Computed values

## monoclinic copper germanium sulfide, on the r2SCAN structure
DD-r2SCANH with spin-orbit coupling results
calculated minimum direct energy gap: 0.95 eV
experiment: band gap = 1.65 eV (powder, 295 K, quantum-efficiency edge)

## terbium scandate (TbScO3) in Pnma, #62
HSEsol results
remark: 4f levels left out
calculated minimum direct energy gap: 6.37 eV
experiment: TbScO3 (Pnma): optical gap = 5.61 eV (extrapolated as a direct edge, at an unstated temperature, by spectroscopic ellipsometry, on a film)

## Ba2GdInTe5 in Cmc2_1, #36, on the r2SCAN+rVV10 structure
B3LYP results
calculated minimum direct energy gap: 1.73 eV

## orthorhombic cesium lead bromide
PBE0 results
calculated minimum direct energy gap: 3.38 eV

## NaSb in P2_1/c, #14, on the r2SCAN+rVV10 structure
B3LYP results
calculated minimum direct energy gap: 1.52 eV
experiment: band gap = 0.82 eV

## calcium iodide (CaI2) in P-3m1, #164, on the r2SCAN+rVV10 structure
HISS results
calculated minimum direct energy gap: 5.63 eV

## Li2PbGeS4 in I-42m, #121, on the r2SCAN structure
DD-r2SCANH with spin-orbit coupling results
calculated minimum direct energy gap: 2.54 eV

## nickel phosphorus trisulfide (NiPS3) in C2/m, #12
HSE06+D3 results
remark: D3 may have made this false
calculated minimum direct energy gap: 2.97 eV
experiment: optical gap = 1.6 eV (monoclinic)